Calculated properties

[PBEsol] bcc Fe in Im-3m: net spin moment = 2.18 μ_B/atom [experimental value: saturation moment per atom = 2.2 μB (bcc)]
[r2SCAN] CoPt4Ni3 in P4mm: net spin moment = 0.73 μ_B/atom
[LDA] Cu2FeSnS4 in Fmm2, +0.5% uniaxial strain along [100]: net spin moment = 0.23 μ_B/atom
[LAK] TiCrCN in Pm: net spin moment = 0.00 μ_B/atom
[LDA] Sn₂Ni₃Mn₃ in Pm: net spin moment = 0.55 μ_B/atom [experimental value: Ni1.5Mn1.5Sn (alloy, Fm-3m): saturation moment per atom = 1 μB (3 K, SQUID M(H) extrapolated from 7 T to zero field)]
[r²SCAN+rVV10] MoBaP₂O₈ in C2/m, +1.6% (001) biaxial strain, out-of-plane dimension fixed: net spin moment = 0.17 μ_B/atom
[r2SCAN] Ni₂AgBaF₇ in Imma: net spin moment = 0.00 μ_B/atom
[r2SCAN] KCoVO4 in Pnma: net spin moment = 0.00 μ_B/atom